According to G0W0@r2SCAN, KBi5Nb4O18 [Cm] has a calculated E_g (G0W0) of 4.24 eV.
According to G0W0@r2SCAN, HfMgO3 [No. 161] has a calculated E_g (G0W0) of 7.71 eV.
At the G0W0@r2SCAN level, Zn5TeSe4 [I-4m2] shows a calculated E_g (G0W0) of 2.41 eV.
At the G0W0@r2SCAN level, monoclinic AlNbO4 shows a calculated E_g (G0W0) of 5.93 eV.
According to G0W0@r2SCAN, AlGeTe3 [P-31m] has a calculated E_g (G0W0) of 1.89 eV.
According to G0W0@r2SCAN, Ca3Zr2O7 [Cmcm] has a calculated E_g (G0W0) of 5.77 eV.
According to G0W0@r2SCAN, CdGeIn2N4 [No. 121] has a calculated E_g (G0W0) of 1.08 eV.
At the G0W0@r2SCAN level, ordered MgSe0.8S0.2 [No. 166] shows a calculated E_g (G0W0) of 3.62 eV.
At the G0W0@r2SCAN level, Ge3S2Te [No. 156] shows a calculated E_g (G0W0) of 0.72 eV.
According to G0W0@r2SCAN, BiI2LaO2 [No. 51] has a calculated E_g (G0W0) of 4.12 eV.
At the G0W0@r2SCAN level, InO6Y3 [No. 206] shows a calculated E_g (G0W0) of 4.52 eV. Experimentally, Y1.5In0.5O3 (alloy, Ia-3) has a band gap of 4.7 eV (film, UV-vis transmission).
According to G0W0@r2SCAN, BaO4Se [No. 88] has a calculated E_g (G0W0) of 7.29 eV.
At the G0W0@r2SCAN level, B3BiCa4O10 [No. 8] shows a calculated E_g (G0W0) of 5.05 eV.
According to G0W0@r2SCAN, LiN3Si2 [No. 36] (atoms: as cut) has a calculated E_g (G0W0) of 7.43 eV. Measurements on it find a band gap of 6.4 eV (powder).
According to G0W0@r2SCAN, Ca2O4Ti [No. 55] has a calculated E_g (G0W0) of 4.87 eV.
According to G0W0@r2SCAN, O8W2Zr [No. 164] has a calculated E_g (G0W0) of 5.77 eV. Experiment gives O8W2Zr (P213) a band gap of 4.0 eV (powder).